Simulation summary

r2SCAN predicts that a 2D form of ScTeCl has a calculated direct band gap of 1.839 eV.

evGW@r²SCAN gives PtSeO4 (Cmcm, #63) a calculated VBM–CBM gap of 1.57 eV.

HSE06 predicts that rhombohedral potassium metaniobate has an electron band mass of 0.82 m_0.

r2SCAN gives zinc aluminate spinel (Fd-3m, #227) a calculated VBM–CBM gap of 4.78 eV.

r2SCAN predicts that PbMg4SSe4 (R3m, #160) has a mh* (harmonic average over directions) of 0.583 m_0.

B3LYP predicts that indium gallium zinc oxide (R3m, #160) has a calculated VBM–CBM gap of 3.28 eV. In experiments on InGaZnO4 (R-3m), the band gap is 3.27 eV (powder, optical gap).

SevenNet-0+D3(BJ) (machine-learned potential) gives C3H12GaN (R3m, #160) a volume per atom of 9.2 Å³/atom. Experiment gives it a volume of 9.78 Å³/atom (150 K, diffraction).

r2SCAN gives Lu2Al3P3S3 (Pmm2) an electron band mass of 0.42 m_0.

r2SCAN predicts that 6H-zinc(II) sulfide (+3% strain applied along the [11-20] axis) has a volume per atom of 19.8 Å³/atom. When unstrained ZnS (10-layer polytype, P63mc) is measured, the volume is 19.76 Å³/atom (diffraction).

OFR2 gives SrMgZn2Ga2 intermetallic (P-3m1, #164) (at the lattice parameters of SrMgAg2Ga2) a D(E) averaged from about 0.2 eV below to about 0.2 eV above EF of 0.424 states/eV per atom.

AK13 gives bismuth tungsten oxide (C2/m, #12) (-3% strain applied along the [010] axis) an electron band mass of 1.30 m_0.

PBEsol predicts that Ba3MgTa2O9 (P-3m1) (at 6 GPa) has a calculated VBM–CBM gap of 3.39 eV.